At the DFT-r2SCAN level, a neutral Te-on-Se antisite in SnWS2TeSe [P3m1] (24-atom cell) shows a mean density of states in a window of roughly ±0.4 eV centred on EF of 0.264 states/eV per atom.

According to GFN1-xTB (tight binding), a neutral vacant germanium site (Va_{Ge}) (site 2 of 2) in orthorhombic Si4CGe3 [Amm2, no. 38] (periodic cell with 32 atoms) has a mean density of states in a window of roughly ±0.4 eV centred on EF of 0.202 states/eV per atom.

According to DFT-r2SCAN, tungsten incorporated on the titanium sublattice (W_{Ti}) (site 2 of 2) in rhombohedral Ti3Hf2CN4 [R-3m, no. 166] (site fraction 1/12) has a mean density of states in a window of roughly ±0.4 eV centred on EF of 0.364 states/eV per atom.

At the DFT-PBEsol level, a freestanding sheet of MoTaSe2S2 shows a mean density of states in a window of roughly ±0.4 eV centred on EF of 0.541 states/eV per atom and a ΔE_mix vs. isostructural 2D TaMoSe4 and 2D TaMoS4 of -4.498 meV per atom.

At the DFT-r2SCAN level, In substituting for Hg in CaHg [Cmmm] (under +1% of biaxial strain in the (110) plane, 1 in 16) (remark: doubtful) shows a mean density of states in a window of roughly ±0.4 eV centred on EF of 0.558 states/eV per atom.

When Mn3Sn (P63/mmc) is measured, the ordered moment is 3 μB (hexagonal, AB-stacked breathing kagome, for Mn, neutron diffraction). According to DFT-PBEsol, hexagonal Mn3Sn [P63/mmc] has a mean density of states in a window of roughly ±0.4 eV centred on EF of 1.272 states/eV per atom, a spin polarization near EF of 30.04 % and a maximum spin magnetic moment on a single atom of 1.635 Bohr magnetons.

According to WC, antimony incorporated on the germanium sublattice (Sb_{Ge}) in half-Heusler AlLiGe (site fraction 1/16) has a mean density of states in a window of roughly ±0.4 eV centred on EF of 0.096 states/eV per atom.

At the DFT-PBEsol level, cubic ordered LiGaSi0.25Ge0.75 [P-43m, no. 215] shows a mean density of states in a window of roughly ±0.4 eV centred on EF of 0.058 states/eV per atom, a Hill-averaged shear modulus GH of 39.71 GPa, a Young's modulus E in the Hill approximation of 96.75 GPa, a max. Γ phonon freq. (computed cell) of 338.1 cm⁻¹, a mixing energy relative to LiGaSi and LiGaGe in the F-43m structure of 1.414 meV per atom and a Poisson's ratio (Voigt–Reuss–Hill average) of 0.218.

At the DFT-r2SCAN level, scandium incorporated on the titanium sublattice (Sc_{Ti}) in monoclinic TiTaSi4 (titanium tantalum silicide) [C2, no. 5] (site fraction 1/5) shows a mean density of states in a window of roughly ±0.4 eV centred on EF of 0.353 states/eV per atom.

At the DFT-PBE level, bismuth incorporated on the zirconium sublattice (Bi_{Zr}) in orthorhombic ordered Zr0.25Ti0.75N [Cmmm, no. 65] (site fraction 1/4) shows a mean density of states in a window of roughly ±0.4 eV centred on EF of 0.441 states/eV per atom.

At the DFT-PBEsol level, tin incorporated on the silicon sublattice (Sn_{Si}) in tetragonal SiAl7 [P4/mmm, no. 123] (site fraction 1/8) shows a mean density of states in a window of roughly ±0.4 eV centred on EF of 0.417 states/eV per atom.

At the DFT (LDA) level, a neutral vacant niobium site (Va_{Nb}) (next to 6 N) in hexagonal Nb3CN2 [P-6m2, no. 187] (periodic cell with 24 atoms) shows a mean density of states in a window of roughly ±0.4 eV centred on EF of 0.389 states/eV per atom.